Simulation summary

Sr2Mg3O5 in Immm, No. 71, -0.8% uniaxial strain parallel to [001] / r2SCAN (remark: without LO-TO splitting) / top optical phonon 624 cm-1
MgYAlGe2 in P3m1, No. 156 / r2SCAN / lowest optical phonon at the zone centre (negative if imaginary) 116.6 cm⁻¹
Hf5In in P4/mmm / rev-vdW-DF2 / density of states within about 0.2 eV of the Fermi level 1.175 states/eV per atom
ZnNi2In in Pmm2, No. 25, lattice parameters set to ZnPt2In values / LDA / density of states within about 0.2 eV of the Fermi level 0.529 states/eV per atom / mean Fermi velocity 5.411 10⁵ m/s
chalcopyrite MgSiP2 in I-42d / r2SCAN / density 2.276 g/cm³ / mean distance to the nearest neighbour 2.326 Å / lattice constant a 5.722 Å / lattice constant c 10.19 Å / mean distance from the Mg site to its 4 nearest neighbours 2.545 Å; vs experiment: density = 2.296 g/cm³ (chalcopyrite, X-ray), a = 5.721, c = 10.095 Å (diffraction)
Ba2CuAuO4 in P4/mmm, No. 123, (100) in-plane biaxial strain of -3% / PBEsol+DMFT / largest lasting moment of a d shell in the paramagnet 0.027 μB / largest instantaneous moment of a d shell 0.510 μB / mass enhancement of the quasiparticles 1.002
LaCa4Mg in P4/mmm, No. 123, lattice parameters set to SrCa4Mg values / WC / theoretical band gap 0.00 eV
Mg2CdZnSe3S in Cm, No. 8 / PET-OMAD-S (machine-learned potential) / volume 24.7 Å³/atom
TaTiMo2P4 in Pmm2, No. 25 / HSE06 / energy of formation -0.96 eV/atom
MnRuNiAl in F-43m, No. 216 / r2SCAN / elastic constant C12 141.7 GPa / elastic constant C44 132.2 GPa / largest spin moment on one atom 3.485 μB / Poisson's ratio (Hill average) 0.268 / longitudinal speed of sound in a polycrystal 6.454 km/s / transverse speed of sound in a polycrystal 3.631 km/s
BaSr5S2Se4 in Cm, No. 8 / MACE-MPA-0+D3(BJ) (machine-learned potential) / bulk modulus 46 GPa
HgZnSSe in P3m1, No. 156, (0001) in-plane biaxial strain of +1% / WC / theoretical band gap 0.00 eV